DFT results

Q: What does DFT-PBE give for TaNbN$_2$ in No. 164?
A: The density of states within about 0.4 eV of the Fermi level is 0.281 states/eV per atom, the shear modulus (Hill average) is 191.8 GPa, the Young's modulus (Hill average) is 478.8 GPa, the elastic constant C11 is 494.7 GPa, the elastic constant C12 is 262.2 GPa and the elastic constant C13 is 142.8 GPa.

Task: estimate the MACE-MPA-0 (machine-learned potential) result for Li$_3$Ti$_2$SbO$_6$ in No. 12 (remark: doubtful: it relaxed to a cell whose proportions differ from the given one's by over 8%).
Answer: volume 10.3 Å³/atom

Task: estimate the DFT-PBE result for GST-124 in No. 119.
Answer: density 6.085 g/cm³, mean distance to the nearest neighbour 3.022 Å, lattice constant a 6.103 Å, lattice constant c 12.11 Å and mean distance from the Sb site to its 6 nearest neighbours 3.063 Å
In the lab, GeSb2Te4 (stable, layered, R-3m) shows a density of 6.467 g/cm³ (calculated from lattice parameters).

Task: estimate the DFT (r2SCAN) result for CrFeRh$_2$ in No. 47.
Answer: density of states within about 0.4 eV of the Fermi level 1.046 states/eV per atom, spin polarisation near the Fermi level 2.95 % and largest spin moment on one atom 3.083 μB

Q: What does DFT-PBEsol give for cadmium selenochromite in No. 227 (same cell size and shape as CuCr$_2$Se$_4$)?
A: The net magnetic moment is 0.86 μB/atom.
In experiments on unstrained CdCr2Se4 (spinel, Fd-3m), the saturation moment per atom is 0.803 μB.

Task: estimate the PBEsol+D3 result for In$_3$GaSb$_4$ in No. 8 (remark: doubtful: it includes the strain energy of another functional's geometry).
Answer: formation energy -0.08 eV/atom

Task: estimate the DFT (r2SCAN) result for C14 ZrOs$_2$ (3 GPa).
Answer: lattice constant a 5.183 Å, lattice constant c 8.549 Å, density 15.75 g/cm³, mean distance to the nearest neighbour 2.699 Å, shortest distance from Os to its first shell of neighbours 2.501 Å and longest distance from Os to its first shell of neighbours 3.071 Å
Experiment gives ZrOs2 (MgZn2 type (C14), P63/mmc) at ambient pressure a = 5.189, c = 8.526 Å.

Task: estimate the DFT-PBE result for Co$_2$Ni$_2$SiGe$_3$ in No. 6 (-3% uniaxial deformation along [010]).
Answer: density of states within about 0.2 eV of the Fermi level 0.388 states/eV per atom

Q: What does DFT (r2SCAN) give for anti-CdCl2-type dicesium oxide?
A: The volume is 34.2 Å³/atom.
When it is measured, the volume is 33.10 Å³/atom (diffraction).

Task: estimate the DFT-PBE result for InGaAl2O6 in Cm, no. 8 (-2% equibiaxial strain in (010)).
Answer: theoretical smallest direct gap 3.195 eV

Task: estimate the DFT-PBE result for SnSiO$_4$ in No. 31 ((001) biaxial strain, ε = +1.2%).
Answer: lattice constant a 3.023 Å, lattice constant b 9.298 Å, lattice constant c 4.420 Å, density 5.635 g/cm³, mean distance to the nearest neighbour 1.878 Å and shortest distance from Si to its first shell of neighbours 1.778 Å

Task: estimate the DFT-PBE result for L12 PdCo$_3$.
Answer: net magnetic moment 1.39 μB/atom

Q: What does DFT-PBEsol give for Hf$_3$Mo$_2$WC$_3$N$_3$ in No. 157 ((0001) biaxial strain, ε = +2%)?
A: The volume is 11.3 Å³/atom.

Task: estimate the DFT-PBEsol result for spinel LiV$_2$O$_4$ (-4.5% uniaxial deformation along [001]).
Answer: theoretical band gap 0.00 eV

Q: What does revTPSS give for nickel monotelluride in No. 194?
A: The density of states within about 0.2 eV of the Fermi level is 0.584 states/eV per atom.

Task: estimate the DFT-PBE result for lithium calcium aluminium fluoride in No. 149.
Answer: density 2.866 g/cm³ and mean distance to the nearest neighbour 1.909 Å
As measured, LiCaAlF6 (trigonal, P-31c) has a density of 2.99 g/cm³ (300 K).

Task: estimate the optB86b-vdW result for MgScGaO$_4$ in No. 160.
Answer: mean electron effective mass 0.43 m_e

Task: estimate the MACE-MPA-0 (machine-learned potential) result for Ta3Nb2VN6 in P3.
Answer: shear modulus (Hill average) 82.07 GPa, Young's modulus (Hill average) 222.7 GPa, elastic constant C11 373.0 GPa, elastic constant C12 232.3 GPa, elastic constant C13 170.7 GPa and elastic constant C33 442.0 GPa

Task: estimate the vdW-DF-cx result for zinc silicon nitride in No. 187.
Answer: density of states within about 0.2 eV of the Fermi level 0.270 states/eV per atom and mean Fermi velocity 5.125 10⁵ m/s

Task: estimate the DFT-PBEsol result for MoIrGe$_2$ in No. 4 ((001) biaxial strain, ε = -1.6%).
Answer: density of states within about 0.2 eV of the Fermi level 0.626 states/eV per atom, energy relative to the unstrained cell 4.190 meV/atom and mean in-plane stress, positive in tension -2.993 GPa

Q: What does PBE+D3(BJ) give for Ga$_3$Al$_3$P$_5$As in No. 25 (+1% uniaxial deformation along [100])?
A: The hole mass (harmonic mean over directions) is 0.265 m_e.

Task: estimate the SevenNet-l3i5 (machine-learned potential) result for hexagonal niobium diboride (+2% uniaxial deformation along [0001]).
Answer: lowest optical phonon at the zone centre (negative if imaginary) 300.1 cm⁻¹

Task: estimate the DFT-PBE result for HfZr$_2$TiO$_8$ in No. 8 (8 GPa).
Answer: theoretical smallest direct gap 3.120 eV

Q: What does DFT (LDA) give for SnHf$_3$Se$_8$ in No. 81 (remark: doubtful: it relaxed to a cell whose proportions differ from the given one's by over 8%)?
A: The volume is 27.9 Å³/atom.